formula; space group; case; functional; remark; result; lab value
AlGa6P4As3; R3m; -; MACE-MPA-0 (machine-learned potential); -; minimum optical phonon frequency ω_min at the Γ point (imaginary modes negative) 37.65 cm⁻¹; -
Mo2SSe3; -; ultrathin sheet, +1.6% biaxial strain in its plane; PET-MAD-S 1.6 (machine-learned potential); -; "E_strained − E_unstrained 6.249 meV atom⁻¹; average in-plane stress (tensile positive) 1.917 N/m"; -
HgCdS2; R3m; on the lattice of MgHgS2; GLLB-SC; -; me* 0.09 m_e; -
NiPt; P3m1; +0.8% biaxial strain in the (11-20) plane; PBE; -; magnetization M 0.50 μ_B/atom; unstrained Ni0.5Pt0.5 (alloy, Fm-3m): saturation moment per atom 0.22 μB (average moment per atom)
Bi2EuO4Cl; P4/mmm; -; PBE; -; magnetization M 0.75 μ_B/atom; -
YCeAg2Se4; C2/m; -; MACE-MPA-0 (machine-learned potential); -; bulk modulus 49 GPa; -
Zr3GeSn2; Cm; -; PBE; -; atomic volume 22.1 Å3/atom; -
AlBP2; P-62m; -; rev-vdW-DF2; -; atomic volume 18.3 Å3/atom; -
NiPtZr2; P4/mmm; -; PBEsol; -; formation energy per atom -0.65 eV per atom; -
Ag2Ni3VO8; Cc; -; PBE+U; -; atomic volume 11.1 Å3/atom; -
GaAgTe2; R3m; -; r²SCAN+rVV10; doubtful: it includes the strain energy of another functional's geometry; formation energy per atom 0.03 eV per atom; GaAgTe2 (I-42d): formation enthalpy -119.6 kJ/mol, or -0.3099 eV/atom (298 K, EMF)
Ge2SiN4; Cc; +3.38% shear strain between [010] and [001]; PBEsol; -; "E_strained − E_unstrained 3.676 meV atom⁻¹; shear component of the stress tensor 3.262 GPa"; -
Ga5Al2P2As5; R3m; -; GFN1-xTB (tight binding); -; minimum optical phonon frequency ω_min at the Γ point (imaginary modes negative) 31.02 cm⁻¹; -
HfF2I2; Cmmm; at 1 GPa; PBE+D3(BJ); -; "maximum distance from F to its first-shell neighbors 2.059 Å; change in cell volume -3.902 %"; -
Al8P3As5; Cm; Cm order with 46% unlike pairs; PBE; -; "a-axis lattice constant 26.18 Å; unit cell dimension b 3.994 Å; lattice parameter c 6.911 Å; volumetric mass density 3.153 g cm⁻³; avg. NN distance rNN 2.422 Å; β (conventional cell) 95.02 °"; -
CrMo2Hf3N6; P3m1; -; r2SCAN; not the ground state; magnetization M 0.20 μ_B/atom; -
WTa4C5; R-3m; -; PBEsol; -; density of states within about 0.2 eV of the Fermi energy 0.339 states/eV per atom; -
ZnCdSSe; Pmm2; +2.4% uniaxial strain along [010]; HSE06@PBE; -; theoretical lowest direct bandgap 1.873 eV; Cd0.5Zn0.5S0.5Se0.5 (wurtzite, P63mc): band gap 2.43 eV (film, 300 K, optical transmission)
GaB3N2P2; Cm; -; r²SCAN+D3(BJ); -; atomic volume 12.2 Å3/atom; -
V3HfO8; Immm; at 3 GPa; PBE; -; "density of states within about 0.4 eV of the Fermi energy 0.474 states/eV per atom; spin polarisation of the electronic states near the Fermi level 94.52 %"; -
Cr2MnO4; I41md; -; PBE; -; maximum local spin moment 4.168 μB; -
Ca3NbCAs2; P-6m2; -; PBE; -; formation energy per atom -0.37 eV per atom; -
CdTm; Pm-3m; -; PBE+D3+U; -; theoretical Eg 0.00 eV; -
Ga2SbAs; P3m1; -; r²SCAN+rVV10; -; formation energy per atom -0.26 eV per atom; -
CuNi2Pt; P-6m2; -; PET-OMat-S (machine-learned potential); without LO-TO splitting; highest-frequency Γ mode without LO–TO splitting 263 cm⁻¹; -
C15 Ir2Sc; Fd-3m; -; PET-OMat-S (machine-learned potential); -; atomic volume 16.9 Å3/atom; volume 16.53 Å³/atom (diffraction)
Y4Sb2S3; P-43m; -; LAK; doubtful: the gap is so narrow that the bands may be inverted; direction-averaged hole mass mh (harmonic mean) 0.142 m_e; -
InLiSe2; I4/mcm; -; LDA; -; "a-axis lattice constant 7.296 Å; lattice parameter c 6.589 Å; volumetric mass density 5.296 g cm⁻³; avg. NN distance rNN 2.718 Å"; InLiSe2 (orthorhombic, Pna21): density 4.47 g/cm³
MoZrTi2Si4; C2/m; -; MACE-MPA-0 (machine-learned potential); without LO-TO splitting; highest-frequency Γ mode without LO–TO splitting 391 cm⁻¹; -
ZnCa3F8; Cmmm; -; PBE; -; formation energy per atom -3.44 eV per atom; -
CdPb4S4Se; Cm; -; PBE; -; atomic volume 26.7 Å3/atom; -
In2AsSb; P3m1; on the lattice of In2PSb; PBE; -; theoretical Eg 0.00 eV; InAs0.50Sb0.50 (alloy, zinc blende, F-43m): band gap 0.11 eV (film, 5 K, magneto-infrared transmission)